orthorhombic Fe<sub>5</sub>Ir(100) slab (Cmmm, #65), 6.1 Å thick film by DFT (LDA) → net spin moment 2.2 μB per atom
tetragonal RuRh<sub>2</sub>(001) slab (I4/mmm, #139), 22.7 Å thick film by HISS → vacuum work function 4.8 eV
Ba2CaRuFe2O9 (P-3m1) by OFR2 → density of states within about 0.4 eV of the Fermi energy 0.372 states/eV per atom, spin polarization P close to the Fermi level 20.91 %, max. atomic spin moment m<sub>s</sub> 3.117 μ_B
rhombohedral CrS<sub>2</sub> (R3m, #160), ultrathin sheet, 1 monolayer by DFT (LDA) → theoretical E<sub>g</sub>^dir 1.073 eV
monoclinic Ir<sub>2</sub>Cu<sub>3</sub>Al<sub>5</sub> (C2/m, #12) by DFT (r2SCAN) → density of states within about 0.4 eV of the Fermi energy 0.291 states/eV per atom
cubic ZrAu<sub>2</sub>Al (Fm-3m, #225) by HSEsol (remark: doubtful) → density of states within about 0.2 eV of the Fermi energy 0.273 states/eV per atom
NiTi (Pnma), (010) surface, 6.1 Å film by r2SCAN+rVV10 → vacuum work function 4.5 eV
rhombohedral Na<sub>2</sub>TlBiI<sub>6</sub> (R3, #146), neutral Na vacancy (V<sub>Na</sub>) (site 2 of 2), 30-atom host supercell by r2SCAN+D3(BJ) (remark: doubtful: the moment doesn't fit the electron count, so bands are partly filled on this k-mesh) → net magnetic moment of the simulation cell (spin only) 0.777 μ_B, max. atomic spin moment m<sub>s</sub> 0.144 μ_B
cubic Cu<sub>6</sub>ZnO<sub>8</sub> (Fm-3m, #225), Al replacing Zn (Al<sub>Zn</sub>), substituted fraction x = 1/4 by N12 → density of states within about 0.4 eV of the Fermi energy 0.465 states/eV per atom
MoCrAs3P (Cm) by DFT (r2SCAN) → atomic volume 15 Å3/atom
triclinic Cd<sub>5</sub>ZnSe<sub>6</sub> (P1, #1), neutral Se vacancy (V<sub>Se</sub>) (site 4 of 6), 24-site supercell, all Δμ = 0 relative to the elemental phases by hybrid DFT (HSE06) → E<sub>f</sub> 3.2 eV
orthorhombic ZrNi<sub>5</sub>B<sub>2</sub> (Immm, #71) by DFT (r2SCAN) → formation enthalpy -0.5 eV atom⁻¹
Nb<sub>2</sub>AlC MAX phase (P6<sub>3</sub>/mmc, #194), Br replacing C (Br<sub>C</sub>), substituted fraction x = 1/8 by DFT (r2SCAN) → substitution energy E<sub>sub</sub> 5.6 eV
SiGe (P63mc), neutral Ge vacancy (site 1 of 3), 36-atom cell, Ge-rich by DFT (PBEsol) (remark: doubtful) → E<sub>f</sub> 3.0 eV
monoclinic Li<sub>3</sub>VF<sub>6</sub>, neutral F vacancy (Vac<sub>F</sub>) (site 1 of 9), 60-site supercell, all Δμ = 0 relative to the elemental phases by DFT (PBEsol) → E<sub>f</sub> 5.0 eV
CuHgCo2S4 (P2/m) by DFT (r2SCAN) → density of states within about 0.4 eV of the Fermi energy 0.406 states/eV per atom, mixing energy relative to HgCoS<sub>2</sub> and CuCoS<sub>2</sub> in the R-3m structure 28.54 meV per atom
rhombohedral TiTaNb<sub>2</sub>C<sub>3</sub>(11-20) slab (R3m, #160), 7.8 Å thick film by hybrid DFT (HSE06) → vacuum work function 3.5 eV
tetragonal K<sub>2</sub>OsO<sub>2</sub>Cl<sub>4</sub> (I4/mmm, #139), Te replacing Cl (Te<sub>Cl</sub>), substituted fraction x = 1/16 by revPBE0 → theoretical widest band gap in the vicinity of the Fermi level 2.495 eV, theoretical energy separation between the highest filled and lowest empty states 2.495 eV, net magnetic moment of the simulation cell (spin only) 1 μ_B, max. atomic spin moment m<sub>s</sub> 0.583 μ_B
tetragonal ZrW<sub>4</sub>O<sub>12</sub> (I4/mmm, #139), Nb replacing W (Nb<sub>W</sub>), substituted fraction x = 1/8 by vdW-DF2 → substitution energy E<sub>sub</sub> -2.3 eV
orthorhombic Au<sub>5</sub>Ag<sub>2</sub>Al(100) slab (Pbam, #55), 14.0 Å thick film by MGGAC → vacuum work function 4.5 eV
W5Mo (P4/mmm) by BLYP → density of states within about 0.4 eV of the Fermi energy 0.536 states/eV per atom
BaAg2Te2 (Pnma), (010) surface, 9.2 Å film by HISS → electron affinity 2.8 eV
tetragonal La<sub>2</sub>Rh<sub>3</sub>AlSi<sub>4</sub> (P-4m2, #115), neutral Si vacancy (V<sub>Si</sub>) (site 2 of 3), 30-atom host supercell by WC (remark: doubtful: the average over energy may be far from the value at the Fermi level itself, and can even change the other way) → density of states within about 0.4 eV of the Fermi energy 0.574 states/eV per atom
Cd4ZnS4Se (Cm), neutral Se-on-Cd antisite (site 3 of 4), 30-atom cell by DFT (r2SCAN) → average outward displacement of the defect's nearest neighbors 0.055 Å, max. displacement of host atoms 0.176 Å
NbIr3 (R-3m) by AM05 → atomic volume 15 Å3/atom; vs measured: NbIr3 (Pm-3m): volume = 14.75 Å³/atom (diffraction)
tetragonal TaPd<sub>2</sub>Cu(100) slab (I4/mmm, #139), 7.7 Å thick film by hybrid DFT (HSE06) → vacuum work function 4.8 eV
monoclinic In<sub>3</sub>Al<sub>2</sub>Ga<sub>2</sub>P<sub>2</sub>As<sub>5</sub> (Cm, #8) by DFT (PBEsol) → polycrystalline P-wave velocity 4.898 km s⁻¹, S-wave velocity of the polycrystalline material 2.739 km s⁻¹, Debye temperature from elastic constants 313.9 K, reciprocal of the direction-averaged inverse hole effective mass 0.122 m_e
Rb2NaAs (P63/mmc) by hybrid DFT (HSE06) → formation enthalpy -0.4 eV atom⁻¹
tetragonal Ti<sub>3</sub>Nb<sub>2</sub>Ru<sub>5</sub>(101) slab (P4/mmm, #123), 9.0 Å thick film by DFT (r2SCAN) → avg. NN distance r<sub>NN</sub> 2.581 Å, vertical distance between the film's topmost and bottommost nuclei 8.084 Å, separation of the closest pair of atoms 2.487 Å
hexagonal ScZrCu<sub>4</sub>Ga<sub>2</sub> (P-6m2, #187), neutral Sc-on-Ga antisite defect (Sc<sub>Ga</sub>), 32-site supercell, all Δμ = 0 relative to the elemental phases by hybrid DFT (HSE06) (remark: doubtful: it includes the strain energy of another functional's geometry) → E<sub>f</sub> 1.5 eV
orthorhombic TaIrSi(110) slab (Pnma, #62), 6.5 Å thick film by DFT (PBEsol) → vacuum work function 4.6 eV
tetragonal Ni<sub>2</sub>AuCu(110) slab (P4mm, #99), 3.8 Å thick film by DFT (r2SCAN) → density of states within about 0.2 eV of the Fermi energy 0.653 states/eV per atom, spin polarization P close to the Fermi level -43.40 %, max. atomic spin moment m<sub>s</sub> 0.718 μ_B